Computed values

Q: What does r²SCAN+D3(BJ) give for trigonal In2Ga2STe3 in P3m1 (+3% (0001) biaxial strain)?
A: The strain energy is 13.84 meV/atom and the mean in-plane stress σ_∥ (positive = tensile) is 2.287 GPa.

Q: What does vdW-DF2 give for monoclinic MgB2O4 in C2/c?
A: The m_e* is 0.57 m₀.

Q: What does PBEsol give for tetragonal Ca-Au-Al compound CaAuAl6 in P4/mmm?
A: The elastic constant C33 is 134.9 GPa, the elastic constant C44 is 50.41 GPa, the ν_VRH is 0.272, the longitudinal sound velocity v_l (polycrystalline) is 5.609 km s⁻¹, the S-wave velocity of the polycrystalline material is 3.140 km s⁻¹ and the elastic Debye temperature θ_D is 386.1 K.

Q: What does r2SCAN give for rhombohedral YHfP2 (yttrium hafnium phosphide) in R-3m?
A: The mean atomic volume is 20 A^3/atom.

Q: What does r2SCAN give for LuGaNb2O8 in Cm?
A: The mean atomic volume is 14 A^3/atom.

Q: What does PBEsol give for trigonal Mg-Pd-Au compound MgPd3Au2 in P-3m1?
A: The mean atomic volume is 16 A^3/atom.

Task: estimate the r2SCAN result for gamma-MoC in P-6m2 (+3% biaxial strain in the (10-10) plane, other dimensions held).
Answer: calculated band-gap energy 0.0 eV
As measured, unstrained MoC (NaCl type, Fm-3m) has a band gap of 0 eV (a metal, no gap).

Q: What does HSE06 give for hexagonal Na3AgTe (sodium silver telluride) in P63/m?
A: The ΔH_f is -0.5 eV atom⁻¹.

Task: estimate the PBEsol result for YZn2Al in Amm2.
Answer: elastic Debye temperature θ_D 393.5 K

Task: estimate the r2SCAN result for 4Hb-TaS2 in P63/mmc (-2.25% (11-20) biaxial strain).
Answer: N(E) within ~0.4 eV of E_F 0.494 states/eV per atom

Task: estimate the r2SCAN result for Ti3AlCN MAX phase in P-3m1.
Answer: N(E) within ~0.4 eV of E_F 0.397 states/eV per atom

Task: estimate the SevenNet-0 (machine-learned potential) result for orthorhombic HfSi2C3 in Imm2.
Answer: Hill shear modulus 71.04 GPa, polycrystalline Young's modulus (Hill) 190.6 GPa, ν_VRH 0.341, longitudinal sound velocity v_l (polycrystalline) 6.881 km s⁻¹, S-wave velocity of the polycrystalline material 3.378 km s⁻¹ and elastic Debye temperature θ_D 492.9 K

Task: estimate the PET-OMat-S (machine-learned potential) result for tetragonal GeS2 in I4/mcm.
Answer: ΔH_f 0.0 eV atom⁻¹
As measured, GeS2 (P21/c) has a formation enthalpy of -125 kJ/mol (at 298 K, by fluorine bomb calorimetry).

Q: What does HSE06 give for rhombohedral ZnInAsSe in R3m?
A: The mean atomic volume is 26 A^3/atom.

Task: estimate the PBE0 result for MgCd2Zn4O7 in Cm (-1% biaxial strain in the (001) plane).
Answer: mean atomic volume 11 A^3/atom

Q: What does PBEsol give for trigonal La3As2P in P-3m1?
A: The bulk elastic modulus is 73 GPa.